{"compound": "InAl4PAs4", "space_group": "R3m", "method": "PBEsol", "remark": "doubtful", "ε(0)": 12.3}
{"compound": "rhombohedral K₂CdSnCl₆", "space_group": "R3̄", "method": "PBEsol", "ε(0)": 14.7}
{"compound": "cubic LaPdAs", "space_group": "F4̄3m", "method": "PBEsol", "remark": "doubtful", "ε(0)": 20.4}
{"compound": "triclinic In₂AlGa₃As₆", "space_group": "P1", "system": "at the lattice parameters of In₂AlGa₃P₆", "method": "PBEsol", "remark": "doubtful", "ε(0)": 13.5}
{"compound": "trigonal KNaSnF₆", "space_group": "P312", "method": "r2SCAN", "ε(0)": 4.5}
{"compound": "triclinic Sn₅Pb₃O₁₂", "space_group": "P1", "method": "r2SCAN", "remark": "doubtful", "ε(0)": 21.9}
{"compound": "monoclinic ordered Mg₀.₅Hg₀.₅S", "space_group": "Cm", "method": "PBEsol", "remark": "doubtful", "ε(0)": 11.8}
{"compound": "monoclinic Al₄GeO₈", "space_group": "C2/m", "system": "-2% [100] uniaxial strain", "method": "r2SCAN", "ε(0)": 8.3}
{"compound": "rhombohedral SrCaNCl", "space_group": "R3̄m", "method": "PBEsol", "ε(0)": 14.6}
{"compound": "MgV2O6", "space_group": "C2/m", "method": "r2SCAN", "remark": "doubtful: this method may have relaxed the cell to another structure than the given one", "ε(0)": 11.2}
{"compound": "GeO2", "space_group": "Ima2", "system": "+2% uniaxial strain along [100], other dimensions held", "method": "r2SCAN", "ε(0)": 4.1, "expt.": "unstrained GeO2 (P42/mnm): static permittivity 14.5 (single crystal, in the basal plane, infrared reflectance)"}
{"compound": "CsRb2As", "space_group": "Fm-3m", "method": "PBEsol", "remark": "doubtful", "ε(0)": 24.7}
{"compound": "rhombohedral Cs₄BeBi₂", "space_group": "R3̄m", "method": "PBEsol", "remark": "doubtful", "ε(0)": 9.0}
{"compound": "tetragonal LiAl₃As₂Se₂", "space_group": "P4̄m2", "method": "r2SCAN", "ε(0)": 8.4}
{"compound": "3R delafossite YCuO₂", "system": "+2% biaxial strain parallel to (112̄0)", "method": "r2SCAN", "ε(0)": 10.9}
{"compound": "cubic LiHfPtGa", "space_group": "F4̄3m", "method": "PBEsol", "ε(0)": 23.5}
{"compound": "monoclinic MgAg₂SiSe₂S₂", "space_group": "Pc", "method": "r2SCAN", "ε(0)": 8.1}
{"compound": "monoclinic PbMg₃TeSSe₂", "space_group": "Cm", "method": "r2SCAN", "ε(0)": 9.5}
{"compound": "tetragonal Na₂LiSbS₄", "space_group": "P4̄2m", "method": "PBEsol", "ε(0)": 3.7}
{"compound": "triclinic CsMgBeCl₅", "space_group": "P1", "method": "r2SCAN", "ε(0)": 5.4}
{"compound": "monoclinic Mg₂Nb₂O₇", "space_group": "C2/m", "method": "PBEsol", "ε(0)": 18.6}
{"compound": "Cd4MgSe5", "space_group": "I-4m2", "method": "r2SCAN", "ε(0)": 9.2}
{"compound": "hexagonal Na₃Ba₃AsSb₂", "space_group": "P6̄2m", "method": "PBEsol", "remark": "doubtful", "ε(0)": 18.5}
{"compound": "trigonal Cs₃F₂Br", "space_group": "P3̄m1", "method": "PBEsol", "ε(0)": 9.0}